Benchmark for Al5O6(BO3) (Cmc21)

Poisson's ratio. Measurements give 0.258 (ceramic, 99% dense). Calculations give 0.29 with r²SCAN.

Volume. Measurements give 10.91 Å³/atom (diffraction). Calculations give 11.07 Å³/atom with B3LYP, 10.87 Å³/atom with r²SCAN+rVV10, 11.05 Å³/atom with the RPA on the volume (on r²SCAN's orbitals), 10.91 Å³/atom with HSE and 10.92 Å³/atom with r²SCAN.

Young's modulus. In the lab it is 214 GPa (ceramic, 99% dense). Calculations give 218 GPa with r²SCAN and 218 GPa with r²SCAN+rVV10.

Density. In the lab it is 2.92 g/cm³ (ceramic, 99% dense). Calculations give 2.94 g/cm³ with r²SCAN, 2.95 g/cm³ with r²SCAN+rVV10, 2.9 g/cm³ with B3LYP, 2.94 g/cm³ with HSE and 2.901 g/cm³ with derived from the RPA on the volume (on r²SCAN's orbitals).

Lattice thermal conductivity at 300 K. Measurements give 4.96 W/(m K) (thermal conductivity, ceramic, 298 K, 99% dense). Calculations give 9.24 W/(m K) with Boltzmann equation in r²SCAN, 9.4 W/(m K) with Boltzmann equation in the hybrid HSE06 and 9.5 W/(m K) with r²SCAN.

Bulk modulus. Measurements give 148 GPa (ceramic, 99% dense). Calculations give 176 GPa with r²SCAN+rVV10 and 174 GPa with r²SCAN.